Simulation summary

Within DD-r²SCANH, CaAgTeF (#129) is found to have a calculated E$_{gap}$ of 2.56 eV.
Within PBEsol, trilithium vanadate (#13) (-3% uniaxial strain parallel to [010]) is found to have a m$_{h}$* (harmonic average over directions) of 1.423 m_e, an energy relative to the unstrained structure of 4.718 meV/atom and a σ (uniaxial, tension positive) of -5.768 GPa.
intermetallic CrPt (#123) (-3% axial strain along [001] at fixed cross-section) was studied in mBEEF, where its magnetic moment per atom equals 0.00 Bohr magnetons per atom.
CaFe$_{2}$B$_{2}$ (calcium iron boride) (#139) was studied in PBEsol+DMFT, where its calculated E$_{gap}$ equals 0.00 eV.
C$_{26}$H$_{10}$F$_{4}$S$_{4}$ (#14) (at 0.5 GPa) was studied in GAM, where its calculated smallest valence-to-conduction band gap at the same k-point equals 2.076 eV.
Within rigid-ion Morse (force field), Sc2O3 (Pbca) (+2.4% biaxial strain in the (100) plane) is found to have an energy relative to the unstrained structure of 13.78 meV/atom and a mean in-plane stress (negative in compression) of 7.641 GPa.
SrTe$_{3}$ (strontium telluride) (#113) was studied in PBEsol, where its m$_{h}$* (harmonic average over directions) equals 0.677 m_e, its shear modulus (VRH average) equals 21.36 GPa, its E$_{VRH}$ equals 53.53 GPa, its c$_{11}$ equals 53.64 GPa and its c$_{12}$ equals 32.46 GPa.
Sc$_{2}$SeTe$_{2}$ (#166) was studied in rVV10, where its shear modulus (VRH average) equals 20.87 GPa, its E$_{VRH}$ equals 51.89 GPa, its c$_{11}$ equals 80.20 GPa, its c$_{12}$ equals 20.94 GPa and its c$_{13}$ equals 15.07 GPa.
RuRhNiAg (Cmm2) was studied in HSE06 (remark: doubtful: it includes the strain energy of another functional's geometry), where its E$_{f}$ equals 0.46 eV atom⁻¹.
YBiO$_{2}$Te (#11) was studied in WC (remark: doubtful: it includes the strain energy of another functional's geometry), where its E$_{f}$ equals -1.94 eV atom⁻¹.
Within r2SCAN, pyrochlore Bi2Sn2O7 (Fd-3m) (-1% biaxial strain in the (110) plane) is found to have an average electron effective mass of 0.39 m_e.
Within SevenNet-0 (machine-learned potential), Li3ScBi2 (P-3m1) is found to have a bulk modulus B$_{0}$ of 42 GPa.
Within r²SCAN+D4, In$_{2}$Ga$_{3}$P$_{5}$ (indium gallium phosphide) (#44) ((100) in-plane biaxial strain of +1.6%, no out-of-plane cell relaxation) is found to have a m$_{h}$* (harmonic average over directions) of 0.230 m_e, an energy relative to the unstrained structure of 6.836 meV/atom and a mean in-plane stress (negative in compression) of 2.993 GPa.
Within HSE06, W$_{2}$Mo$_{2}$SeTe$_{7}$ (#156) (+2% uniaxial strain parallel to [1$\bar{1}$00]) is found to have a calculated smallest valence-to-conduction band gap at the same k-point of 0.743 eV and a m$_{h}$* (harmonic average over directions) of 1.188 m_e.
In the lab, NiHf (Cmcm) shows a formation enthalpy of -96.7 kJ/mol (by direct synthesis calorimetry). Within r2SCAN, CsCl-type NiHf is found to have an E$_{f}$ of -0.39 eV atom⁻¹.
Pd2CuIn (P4/mmm) was studied in PBEsol, where its bulk modulus B$_{0}$ equals 162 GPa.